Computed values

r2SCAN0 run on triclinic C₅H₆N₂O₅ [P-1, no. 2] finished: calculated lowest direct bandgap = 4.766 eV
GAM run on tetragonal MgTl₂CdF₆ (magnesium thallium cadmium fluoride) [P4/mmm, no. 123] finished: volume = 16.6 Å3/atom
CHGNet 0.3.0+D3(BJ) (machine-learned potential) run on hexagonal WS₂ (tungsten sulfide) [P-6m2, no. 187], +0.75% biaxial strain in the (0001) plane finished: energy difference ΔE with respect to the unstrained lattice = 1.379 meV atom⁻¹, half-trace of the in-plane stress tensor (compression negative) = 1.660 GPa
rVV10 run on triclinic C₄H₁₂P₁₀S₈ [P-1, no. 2] finished: electron band mass = 1.19 m_e
r2SCAN run on AlB2-type B₂Cr finished: C12 = 135.4 GPa, C13 = 102.2 GPa, C33 = 397.3 GPa, C44 = 168.9 GPa, maximum spin magnetic moment on a single atom = 2.169 Bohr magnetons, Hill-averaged Poisson ratio = 0.188 [experiment: C12 = 117.3 GPa (single crystal, 300 K, rectangular parallelepiped resonance), C13 = 119.7 GPa (single crystal, 300 K, rectangular parallelepiped resonance), C33 = 343.3 GPa (single crystal, 300 K, rectangular parallelepiped resonance), C44 = 143.1 GPa (single crystal, 300 K, rectangular parallelepiped resonance), ordered moment = 0.5 μB (for Cr, in a cycloidal order, by neutron scattering, on a very thin sample), Poisson's ratio = 0.206 (single crystal, 300 K, rectangular parallelepiped resonance)]
TASK run on tetragonal BSb [P4₂/mnm, no. 136], +1.2% shear strain between [110] and [001] finished: calculated E_g = 0.95 eV
HSE06 run on hexagonal N₂SiTi₄Zr [P-6m2, no. 187] finished: volume = 13.5 Å3/atom
HSE06 run on orthorhombic Cu₂STe [Cmc2₁, no. 36] finished: near-Fermi-level density of states (DOS, window half-width ≈ 0.2 eV) = 0.096 states/eV per atom